Simulation summary

Sc6MnZnN2 (R32)
functional: PBEsol
volume: 16.4 Å³/atom

CuNi5Sb2 (I4/mmm)
functional: PBEsol
volume: 12.7 Å³/atom

Co5CuGa4 (P4/mmm)
functional: MACE-MPA-0 (machine-learned potential)
volume: 11.9 Å³/atom

Y2Re3NiSi4 (P-4m2)
functional: SevenNet-l3i5 (machine-learned potential)
volume: 16.9 Å³/atom

Mn3BeSe4 (P-43m)
functional: HSE06
remark: not the ground state
volume: 23.7 Å³/atom

AuCu2Zn (I4/mmm)
functional: r2SCAN
volume: 13.6 Å³/atom

Pt3PdS8 (R-3m)
functional: rev-vdW-DF2
volume: 19.8 Å³/atom

Ta4Ga2C (Pbam)
functional: r2SCAN
volume: 15.7 Å³/atom

SrCeI4 (C2/c)
functional: CHGNet 0.3.0 (machine-learned potential)
volume: 40.5 Å³/atom
experimental value: volume 38.24 Å³/atom (diffraction)

Y2Cu3Ga2 (C2/m)
functional: HSE06
volume: 18.3 Å³/atom

SrMnF6 (R-3m)
functional: HSE06
volume: 12.7 Å³/atom

InAlBP3 (Pmn21)
functional: PBEsol
volume: 18.4 Å³/atom

AgInSn (F-43m)
functional: MACE-MPA-0 (machine-learned potential)
volume: 25.8 Å³/atom

Sb4SiSe8 (F-43m)
functional: WC
volume: 28.7 Å³/atom

ordered Mg0.2Cd0.6Hg0.2Se0.2Te0.8 (P1)
functional: r2SCAN
volume: 33.5 Å³/atom

Ru2Rh3Pt2 (C2/m)
functional: LDA
volume: 13.6 Å³/atom